Calculated properties

Crystal, Space group, System, Theory, Remark, Result, experiment
HfSeH2, R3m, -, vdW-DF3-opt1, -, mean atomic volume 11.8 Å^3/atom, -
BaYB2O6, R-3, -, SevenNet-0 (machine-learned potential), -, lowest optical phonon frequency at Γ (imaginary shown as negative) 58.96 cm-1, -
Te4O4Se3S, Cm, -, r2SCAN+D3(BJ), -, harmonic mean of the directional hole effective masses 0.704 m₀; highest Γ-point phonon frequency of the simulation cell 618.6 cm-1; alloy formation enthalpy from the P21/m parent compounds TeOSe and TeOS 1.150 meV/atom, -
KLu2NbO6, R3, -, HSE06 hybrid DFT, -, calculated E_g^dir 5.222 eV, -
WMo3SSe7, P3m1, at 6 GPa, HSE06+D3(BJ), -, calculated bandgap energy 0.68 eV, -
Mg2Zn2STe3, Pmm2, on the lattice of Mg2Cd2STe3, HSE06 hybrid DFT, -, average distance from each atom to its closest neighbor 2.631 Å; Zn-site bond length averaged over the 4 nearest neighbours 2.699 Å, -
MgCd5S4Te2, P1, -, r2SCAN meta-GGA, doubtful, harmonic mean of the directional hole effective masses 0.622 m₀, -
ScRh2Ni, P4/mmm, -, HSE06 hybrid DFT, without LO-TO splitting, highest optical phonon frequency at Γ 260 cm-1, -
HgZnTe2, I-42d, -, HISS, -, calculated E_g^dir 1.358 eV, -
Pb4SnSe2Te3, R3m, -4.5% isotropic strain within the (0001) plane, HSE06 hybrid DFT, -, strain energy per atom 30.91 meV/atom; avg. in-plane stress (+ = tension) -3.367 GPa, -
WMoPt2, Pmm2, -, DFT (PBEsol), -, mean atomic volume 15.0 Å^3/atom, -
Ta2CoAl3, R-3m, -, EAM (force field), doubtful: it relaxed to a cell whose proportions differ from the given one's by over 8%, lowest optical phonon frequency at Γ (imaginary shown as negative) -48.91 cm-1, -
ScAuZnIn, F-43m, -, r2SCAN meta-GGA, -, mean free path of electrons at 300 K 8.062 nm, -
h-BN, -, -, MN15, -, calculated bandgap energy 7.02 eV, "band gap 5.97 eV (h-BN, approximate)"
NbPtSi, Pnma, cell parameters taken from HfPtSi, MGGAC, -, density of electronic states g(E) within roughly 0.4 eV on either side of the Fermi level 0.544 states/eV per atom, -
InSnTe3, P-31m, -, r2SCAN+D3(BJ), -, calculated bandgap energy 0.48 eV, -
Cr2Fe3CoGa2C2, Fmmm, -, SevenNet-0 (machine-learned potential), -, transverse elastic wave velocity in the polycrystal 2.847 km s⁻¹; θ_D^el 428.6 K, -
CrFeCoGe, F-43m, -, PET-OMat-S (machine-learned potential), -, longitudinal sound velocity v_l (polycrystalline) 5.170 km s⁻¹; transverse elastic wave velocity in the polycrystal 2.691 km s⁻¹; θ_D^el 390.9 K, -
K5AuI3Br, Cm, -, DFT (PBEsol), -, mean atomic volume 40.1 Å^3/atom, -
MoSi, P213, -, HSE06 hybrid DFT, -, mean atomic volume 14.1 Å^3/atom, -
hcp Ru, P63/mmc, -3% [11-20] uniaxial strain, HSE06 hybrid DFT, -, mean atomic volume 13.0 Å^3/atom, unstrained Ru (P63/mmc): volume 13.57 Å³/atom (diffraction)
Hf2Mo, P-3m1, -, HSE06 hybrid DFT, -, lowest optical phonon frequency at Γ (imaginary shown as negative) -67.95 cm-1, -
Rb2YScSeS3, Pm, -, DFT (PBEsol), -, longitudinal sound velocity v_l (polycrystalline) 4.687 km s⁻¹; transverse elastic wave velocity in the polycrystal 2.729 km s⁻¹; θ_D^el 305.2 K, -
LaLuCo2Si2, Imma, +1.2% uniaxial strain along [100], r2SCAN meta-GGA, without LO-TO splitting, highest optical phonon frequency at Γ 393 cm-1, -